Co$_3$Ni (Pm$\bar{3}$m) by PBEsol → volume 10.4 Å³ per atom
HfInZnZr (I4/mmm), under 15 GPa pressure by PBEsol → volume 17.3 Å³ per atom
ordered In$_{0.5}$Al$_{0.5}$Sb (P$\bar{4}$m2), +1% equibiaxial strain in (001) by PBEsol+SOC → volume 32.1 Å³ per atom
hafnium germanate (Cmmm), under 5 GPa pressure by r2SCAN → volume 10.7 Å³ per atom [lab value: HfGeO4 (I41/a) at ambient pressure: volume = 10.34 Å³/atom (diffraction)]
CSi7 (Pmm2) by LDA → volume 16.9 Å³ per atom
As$_4$Ca$_4$Hg$_3$Zn (P1) by HISS → volume 25.0 Å³ per atom
InAl3Sb4 (R3m) by SCAN+rVV10 → volume 30.4 Å³ per atom
r-boron nitride by r2SCAN+rVV10 → volume 8.7 Å³ per atom [lab value: BN (F-43m): volume = 5.91 Å³/atom (diffraction)]
C$_2$P$_2$TiV$_3$ (P3m1) by r2SCAN → volume 11.4 Å³ per atom
cesium hexachloroplumbate(IV) (P$\bar{3}$m1) by PBEsol → volume 31.3 Å³ per atom [lab value: Cs2PbCl6 (Fm-3m): volume = 31.57 Å³/atom (diffraction)]
Ge$_4$HfV (C2/m) by r2SCAN → volume 16.3 Å³ per atom
Ca2AgSb (Fm-3m) by PBEsol → volume 25.6 Å³ per atom
MgHfCu4Zn2 (P4/mmm) by r2SCAN → volume 14.1 Å³ per atom
NaO$_3$Ru (R$\bar{3}$c) by PBEsol → volume 10.7 Å³ per atom
TaPt2Ag (P4/mmm) by PBEsol → volume 16.0 Å³ per atom
Cu$_3$In (I4/mmm) by PBEsol → volume 13.6 Å³ per atom